| Compound | Symmetry | System | Method | Result | experimental value |
|---|---|---|---|---|---|
| LiLaCu₂O₅ | P1̄ | - | r²SCAN+rVV10 | formation energy -1.7 eV/atom | - |
| palladium silicide | Pnma | - | DFT (r2SCAN) | net magnetic moment 0.0 μB/atom | - |
| KOH·4H₂O | Cmm2 | - | r²SCAN+rVV10 | net magnetic moment 0.0 μB/atom | - |
| B3 silver bromide | - | - | DFT (r2SCAN) | volume 30 Å³/atom | AgBr (Fm-3m): volume 24.07 Å³/atom (diffraction) |
| YVO3 | Pnma | - | DFT (r2SCAN) | net magnetic moment 0.0 μB/atom | - |
| NiMn₂FeO₆ | R3 | - | DFT (r2SCAN) | largest atomic moment 3.63 μB; magnetisation 0.00 T; size of the spin polarisation at Fermi level 100 %; lead of parallel spins over the best other order -134 meV per magnetic atom | - |
| Co₆IrPd | P6̄m2 | - | DFT (r2SCAN) | net magnetic moment 1.5 μB/atom | - |
| orthorhombic lead(II) oxide | - | - | hybrid DFT (HSE06) | computed least direct gap 3.26 eV | PbO (P4/nmm): smallest direct gap 2.84 eV (300 K, optical absorption) |
| magnesium hydroxide | Fdd2 | - | vdW-DF-cx | computed least direct gap 5.14 eV | - |
| barium disulfide | C2/c | - | DFT (r2SCAN) | computed least direct gap 1.98 eV | - |
| Pb₂MgTeO₆ | R3 | - | DFT (r2SCAN) | formation energy -1.6 eV/atom | - |
| MoNiP₂ | P6₃/mmc | - | DFT (r2SCAN) | net magnetic moment 0.0 μB/atom | - |
| KAu₂Al₂ | I4/mmm | spin polarization neglected | DFT (r2SCAN) | density 7.35 g/cm³; cohesive energy 3.33 eV/atom; states at Fermi level 0.45 per eV per atom | - |
| ScReC₂ | R3m | - | DFT (r2SCAN) | volume 11 Å³/atom | - |
| strontium cyanamide | I4/mcm | - | DFT (r2SCAN) | net magnetic moment 0.0 μB/atom | - |
| NiVO₃ | P1̄ | - | DFT (r2SCAN) | magnetisation 0.00 T; lead of parallel spins over the best other order -42.3 meV per magnetic atom | - |